Li4AgCl5 [I4/mmm, no. 139]
functional: PBEsol
formation enthalpy: -1.69 eV atom⁻¹

ordered Sn0.5Ge0.5 (11-20) surface [P3m1, no. 156], 6.5 Å layer with hydrogen surface passivation
functional: r2SCAN
ionization energy: 4.79 eV

GaNbO4 (100) surface [C2/m, no. 12], 11.9 Å thick film
functional: PBEsol
average nearest-neighbor distance: 1.890 Å
film thickness (nucleus to nucleus): 10.47 Å
minimum distance between any two atoms: 1.782 Å

Ge-I (110) surface, 6.1 Å layer with hydrogen surface passivation
functional: r2SCAN
CBM depth below vacuum: 3.18 eV

Ga6NP2As3 [Cm], neutral Ga vacancy (site 2 of 6), 36-atom cell, from the pure elements
functional: r2SCAN
E_f: 4.16 eV

GdYSb2 (11-20) surface [R-3m, no. 166], 4.4 Å thick film
functional: PBE
highest spin moment of any atom: 6.943 μB

ordered Hf0.5Ti0.5Si2 [Amm2, no. 38]
functional: PBEsol
DOS within ~0.2 eV of EF: 0.227 states/eV per atom

2H-SnS2 [P-3m1, no. 164], 2D sheet, 3-layer
functional: r2SCAN+D3(BJ)
CBM depth below vacuum: 5.14 eV
lab value: SnS2 (P-3m1): electron affinity = 4.24 eV

LaPd5 [P6/mmm]
functional: PBEsol
atomic volume: 17.9 Å³ per atom
lab value: volume = 17.97 Å³/atom (diffraction)

LiHS [Ama2, no. 40], neutral native H interstitial (H_i), supercell size: 48 atoms
functional: PBE
net spin magnetic moment per cell: 0.996 μB
highest spin moment of any atom: 0.518 μB

CrSb, (10-10)-oriented film, thickness t ≈ 10 Å
functional: PBEsol
DOS within ~0.2 eV of EF: 0.410 states/eV per atom
spin polarisation in the vicinity of the Fermi level: 59.24 %
highest spin moment of any atom: 3.732 μB

ordered Ta0.5Nb0.5P [Cm, no. 8]
functional: r2SCAN
DOS within ~0.4 eV of EF: 0.184 states/eV per atom

Cu (001) surface [Fm-3m, no. 225], 5.4 Å thick film
functional: PBE
remark: doubtful
DOS within ~0.2 eV of EF: 0.362 states/eV per atom

cubic perovskite CsCaF3 [Pm-3m, no. 221], neutral Ca antisite on the Cs site (Ca_Cs), supercell size: 35 atoms
functional: PBE+D3(BJ)
calculated width of the largest electronic gap close to EF: 5.774 eV
calculated electronic gap between occupied and empty levels: 0.143 eV

Sr3CaHf2Sn2O12 [P-4, no. 81]
functional: PBEsol
calculated bandgap energy: 4.11 eV

ordered CoGe0.25Si0.75 [R3, no. 146], neutral Co antisite on the Ge site (Co_Ge), 32-atom simulation cell, with respect to the elemental phases
functional: PBEsol
remark: doubtful: it includes the strain energy of another functional's geometry
E_f: 1.36 eV